Crystal	Symmetry	Case	lab value	Theory	Result
cobalt sulfate	Pnma	-	formation enthalpy -867.9 kJ/mol (298 K)	PBE+U	heat of formation -1.75 eV/atom
wurtzite AlN	P63mc	+0.8% biaxial strain in the (10-10) plane	unstrained AlN (wurtzite, P63mc): a = 3.11, c = 4.97 Å, density 3.26 g/cm³ (300 K)	DFT (PBEsol)	c-axis length 5.024 Å; D_calc 3.218 g/cm^3; mean NN distance 1.895 Å; minimum distance from N to its nearest neighbors 1.895 Å; longest N bond length in the first coordination shell 1.913 Å; perpendicular strain ε_⊥ along the (10-10) normal -0.505 %
L12 Ni3Fe	-	-	ordered moment 2.75 μB (for Fe, neutron diffraction)	DFT (PBE)	electronic DOS in a window of about ±0.2 eV centered on the Fermi energy 0.698 states/eV per atom; spin polarization around the Fermi energy -58.16 %; highest spin moment of any atom 2.824 μ_B
GaAlAs2	P3m1	-1.6% equibiaxial strain in (0001)	-	GFN1-xTB (tight binding)	strain energy E_s 5.103 meV atom⁻¹; average in-plane stress (tensile positive) -2.308 GPa
ζ-Fe2N-type ditungsten carbide	-	-	-	PET-OMAD-S (machine-learned potential)	volume 12.3 A^3/atom
Cd4Sb6ICl	C2	-	-	r2SCAN meta-GGA	directional harmonic mean hole mass ⟨1/m_h*⟩⁻¹ 0.572 m₀
ScB5N6	Amm2	-	-	revPBE	effective mass of electrons 0.70 m₀
cubic perovskite lead hafnate	-	-	PbHfO3 (perovskite, Pbam): band gap 3.4 eV (optical measurement)	PBE0@PBE	theoretical minimum direct band gap 4.217 eV